First-principles data

PtCu4Al2 in R3m
functional: DFT (PBEsol)
E_form: -0.06 eV per atom

α-WB, uniaxial strain ε = -3% along [110]
functional: DFT (PBEsol)
mean atomic volume: 10.1 A^3/atom
measured: unstrained WB (I41/amd): volume = 10.27 Å³/atom (diffraction)

HfZrSn2Se8, 2D form, uniaxial strain of -1.2% parallel to the shortest primitive vector
functional: hybrid DFT (HSE06)
remark: doubtful: the step to a band edge, which was taken from another method's bands, may not hold here
computed energy band gap: 0.00 eV

ordered AlP0.75As0.25 in I-42m, biaxially strained by -1% in the (001) plane
functional: rSCAN
direction-averaged hole mass mh (harmonic mean): 0.347 m_e
energy difference ΔE with respect to the unstrained lattice: 1.879 meV per atom
average in-plane normal stress (+ tensile, − compressive): -1.391 GPa